1. MnFe$_2$ [P$\bar{3}$m1, No. 164], (0001)-plane biaxial strain: +1.5%: DFT-PBE net moment 1.70 μB/atom
2. Hf3Nb2Cr3N8 [Pm], +1.5% biaxial strain in the (100) plane: DFT-PBEsol density of states within about 0.4 eV of the Fermi level 0.345 states/eV per atom, spin polarisation near the Fermi level -6.95 %, largest spin moment on one atom 2.002 μB, energy relative to the unstrained cell 7.802 meV/atom, mean in-plane stress, positive in tension 7.926 GPa
3. Sr$_2$InVO$_6$ [Fm$\bar{3}$m, No. 225], +1.5% [110]/[001] shear strain: PW91 (remark: doubtful) mean electron mass 2.10 m_e
4. SnGe$_2$Te$_3$ [P1, No. 1], ordered, space group P1, 56% unlike pairs: DFT-PBEsol volume 27.6 Å³/atom
5. Cd$_6$SSe$_5$ [Cm, No. 8]: DFT-r2SCAN volume 28.3 Å³/atom
6. SnCdF4 [R-3m]: DFT-PBE mean electron mass 0.57 m_e
7. PtReS$_4$ [P2/m, No. 10]: rev-vdW-DF2 mean distance from the S site to its 3 nearest neighbours 2.405 Å
8. TiSi$_3$O$_8$ [R3m, No. 160], uniaxially strained by -1.5% along [1$\bar{1}$00]: DFT-PBEsol calculated smallest direct gap 4.337 eV
9. NaI (sodium iodide) [Fm$\bar{3}$m, No. 225]: GW (G0W0@PBE) calculated band gap 5.64 eV; vs expt.: band gap 5.9 eV
10. WIrO6 [P4/mmm], -2.4% uniaxial strain along [001]: PET-OMat-S (machine-learned potential) energy relative to the unstrained cell 15.72 meV/atom, uniaxial stress, positive in tension -15.20 GPa
11. W$_3$MoGe$_3$Si$_5$ [P4mm, No. 99], under biaxial strain of +2.4% in the (001) plane, other dimensions fixed: WC density of states within about 0.4 eV of the Fermi level 0.171 states/eV per atom
12. In$_2$GaAl$_2$P$_5$ [Cm, No. 8], (001)-plane biaxial strain: -1%: DFT-PBE hole mass (harmonic mean over directions) 0.248 m_e, energy relative to the unstrained cell 1.814 meV/atom, mean in-plane stress, positive in tension -1.278 GPa
13. Ba$_3$HfZr$_2$O$_9$ [P4/mmm, No. 123]: DFT-PBE energy of formation -3.32 eV/atom
14. Cs$_2$NaLaCl$_6$ (cesium sodium lanthanum chloride) [P4/mmm, No. 123], external pressure of 4 GPa: DFT-PBEsol (remark: doubtful) hole mass (harmonic mean over directions) 3.626 m_e
15. Al7Ga2P3As6 [Cm]: GLLB-SC hole mass (harmonic mean over directions) 0.286 m_e
16. GaB$_2$As$_3$ [P3m1, No. 156]: DFT-r2SCAN density 5.284 g/cm³, mean distance to the nearest neighbour 2.129 Å, lattice constant a 3.584 Å, lattice constant c 8.928 Å, mean distance from the B site to its 4 nearest neighbours 2.147 Å
17. Nb$_2$O$_5$ (niobium pentoxide) [Cmmm, No. 65], uniaxially strained by +1.2% along [100]: WC energy relative to the unstrained cell 1.459 meV/atom, uniaxial stress, positive in tension 2.742 GPa
18. MgCdZn$_2$O$_4$ [Pm, No. 6], +3% [100]/[010] shear strain: PBE0@PBE calculated smallest direct gap 3.049 eV
19. Sn$_2$CGe [Pm, No. 6], external pressure of 12 GPa: PW91 density of states within about 0.2 eV of the Fermi level 0.378 states/eV per atom
20. RhAuPb$_4$ [I422, No. 97]: MACE-MPA-0 (machine-learned potential) volume 24.7 Å³/atom
21. Mg$_4$SnSiO$_8$ [F$\bar{4}$3m, No. 216]: DFT (LDA) (remark: doubtful: it includes the strain energy of another functional's geometry) energy of formation -2.80 eV/atom
22. Ge$_3$Si [P3m1, No. 156], (0001)-plane biaxial strain: +2.4%: DFT-r2SCAN mean in-plane stress, positive in tension 4.266 GPa
23. fcc Fe [Fm-3m]: PW91 (remark: not the ground state) density of states within about 0.2 eV of the Fermi level 1.790 states/eV per atom, mean Fermi velocity 3.479 10⁵ m/s, largest spin moment on one atom 0.000 μB; vs expt.: ordered moment 0.7 μB (fcc, for Fe, metastable fcc phase)
24. rock-salt titanium nitride [Fm$\bar{3}$m, No. 225]: LAK density of states within about 0.2 eV of the Fermi level 0.396 states/eV per atom, mean Fermi velocity 7.484 10⁵ m/s
25. SiGe [Pmma, No. 51], (100)-plane biaxial strain: -3%: GFN1-xTB (tight binding) calculated band gap 0.00 eV; vs expt.: Si0.5Ge0.5 (alloy, amorphous): optical gap 1.45 eV (film, hydrogenated a-Si,Ge:H, about 50 at.% Ge, glow discharge, Tauc plot)
26. Sc$_3$Ga$_2$N$_5$ [I4/mmm, No. 139], (100)-plane biaxial strain: +1%: PET-MAD-S 1.6 (machine-learned potential) energy relative to the unstrained cell 3.146 meV/atom, mean in-plane stress, positive in tension 4.728 GPa
27. Sn$_2$HgSeTe$_2$ [P$\bar{3}$m1, No. 164], under biaxial strain of -1.5% in the (0001) plane, other dimensions fixed: PET-MAD-S 1.6 (machine-learned potential) energy relative to the unstrained cell 4.401 meV/atom, mean in-plane stress, positive in tension -1.639 GPa
28. CdZn3O4 [Amm2], +1% biaxial strain in the (001) plane: vdW-DF2 calculated band gap 0.39 eV; vs expt.: CdZn3O4 (alloy, P63mc): band gap 2.46 eV (film, near-band-edge luminescence)
29. LuNbO$_4$ (lutetium niobate) [P$\bar{4}$m2, No. 115], external pressure of 12 GPa: DFT-PBEsol volume 10.4 Å³/atom
30. Zr$_3$ZnN [Cmcm, No. 63]: DFT-PBE energy of formation -0.92 eV/atom
31. NiO (nickel oxide) [R$\bar{3}$m, No. 166], under biaxial strain of +3% in the (11$\bar{2}$0) plane, other dimensions fixed: DFT-PBEsol mean distance to the nearest neighbour 2.091 Å, shortest distance from Ni to its first shell of neighbours 2.091 Å, longest distance from Ni to its first shell of neighbours 2.122 Å
32. Cd$_2$OFCl [Cmme, No. 67]: SevenNet-l3i5 (machine-learned potential) (remark: without LO-TO splitting) top optical phonon 528 cm-1